Calculated properties

formula  symmetry  case  functional  calculated energy band gap [eV]  experiment
2H-molybdenum ditelluride  P63/mmc, #194  -  DD-r2SCANH with spin-orbit coupling  1.16  band gap = 1.0 eV (2H, bulk, indirect)
NiPt3  C2/m  -  GGA-PBEsol  0.00  -
LiYCu2O4  I41/a  -  r²SCAN  0.82  -
BaBiSe2F  P4/nmm, #129  -  HSE  1.05  -
ScRh2Al  P4/mmm  -  r²SCAN  0.00  -
CsCl-type calcium telluride  -  -  HSE  0.37  CaTe (Fm-3m): optical gap = 4.1 eV
CuVS3  Pnma, #62  -  HSE  0.75  -
LiSiBO4  I-4, #82  -  HSE  8.62  -
Ni6BeP2  P-62m, #189  -  r²SCAN  0.00  -
RbAuO2  Cmcm  -  DD-r2SCANH with spin-orbit coupling  4.80  -
RbAgBr3Cl  C2  -  r2SCAN+rVV10  0.94  -
Ba3Sb  Pm-3m, #221  -  GGA-PBE  0.00  -
K2Na3Mn2I9  R3, #146  -  r²SCAN  3.17  -
K2ZnO2  Ibam  -  HSE  3.62  -
LiSrCa3C6N3  R3m, #160  -  r²SCAN  2.46  -
CaYFeH5  Imm2, #44  -  r²SCAN  0.32  -
FeBrCl2  Pnnm, #58  -  r2SCAN+U+rVV10  1.72  -
Pb5Ta2O8I4  P1, #1  -  HSE  2.31  -
KHgCl3  Pnma, #62  -  r2SCAN+rVV10  2.78  -
KVN2  Cmce  -  r²SCAN  1.44  -
Tl3InCl6  Fm-3m, #225  -  DD-RSH-CAM with spin-orbit coupling  3.97  -
NaCu3Te2  R-3m, #166  -  HSE  1.10  -
KMgInSb2  I-4m2  -  HSEsol  0.54  -
cesium tin bromide (CsSnBr3)  C2/m, #12  -  HSE  2.16  -
Pb2TiSnO6  P4mm, #99  -  HSE  3.43  -
ScTaPt2Sn2  I-42d, #122  start: r²SCAN  GW (G0W0 from r2SCAN)  1.47  -
BiMnRuO6  P-31c, #163  -  r²SCAN  0.88  -
Hg3TeI2  P1, #1  -  rev-vdW-DF2  0.86  -
RbNbF6  R3m  -  GGA-PBE  5.63  -
AcPt2Al3  C2/m, #12  -  r²SCAN  0.00  -
potassium hexaiodoplatinate(IV) (K2PtI6)  P4/mnc, #128  -  r²SCAN  1.06  band gap = 1.36 eV (powder)
Cs2VF6  P-3m1, #164  -  HSE  3.34  -